Simulation summary

r2SCAN gives orthorhombic NaCrSnO₄ in Pmc2₁ a heat of formation of -2.09 eV atom⁻¹. r2SCAN predicts that CsNb5O13 in C2/m has a heat of formation of -2.82 eV atom⁻¹. r2SCAN predicts that trigonal Y₇CuIr₁₆O₄₈ in P31m has a heat of formation of -1.53 eV atom⁻¹. r2SCAN gives hexagonal GaAl₂N₃ in P6₁ a heat of formation of -1.30 eV atom⁻¹. r2SCAN gives monoclinic LiMn₃Nb₈O₁₆ in P2 a heat of formation of -2.48 eV atom⁻¹. r2SCAN gives triclinic Ca₈Ti₇TcO₂₄ in P-1 a heat of formation of -3.32 eV atom⁻¹. r2SCAN gives LuRhO3 in Pnma a heat of formation of -2.40 eV atom⁻¹. Experimentally, LuRhO3 (Pnma) has a formation enthalpy of -1180 kJ/mol (at 298 K, by a solid-electrolyte electrochemical cell). r²SCAN+rVV10 predicts that Cd4S3Br2 in I-4m2 has a heat of formation of -0.85 eV atom⁻¹. r²SCAN+rVV10 gives orthorhombic BiAsO₃ in Pnma a heat of formation of -1.30 eV atom⁻¹. r2SCAN predicts that rhombohedral Al₄B₆O₁₅ in R3 has a heat of formation of -2.88 eV atom⁻¹. r²SCAN+rVV10 predicts that trigonal Cs₂Pd₉Pt₄Rh₂Te₃₀ in P-3 has a heat of formation of -0.40 eV atom⁻¹. r²SCAN+U predicts that NiAl2O4 in Pnma has a heat of formation of -2.70 eV atom⁻¹. Measurements on NiAl2O4 (Fd-3m) find a formation enthalpy of -1921 kJ/mol, or -2.844 eV/atom (298 K, Kubaschewski's thermochemical tables). r²SCAN+rVV10 gives trigonal Li₅Nb₄SbF₃₀ in P3 a heat of formation of -3.25 eV atom⁻¹. r2SCAN gives trigonal Ca₃Ga₃Ge₂SbO₁₄ in P321 a heat of formation of -2.35 eV atom⁻¹. vdW-DF-cx predicts that BiSbS4 in Cmc21 has a heat of formation of -0.30 eV atom⁻¹. r²SCAN+rVV10 gives rhombohedral Ca₆Cd₂As₂S₅ in R-3m a heat of formation of -1.87 eV atom⁻¹.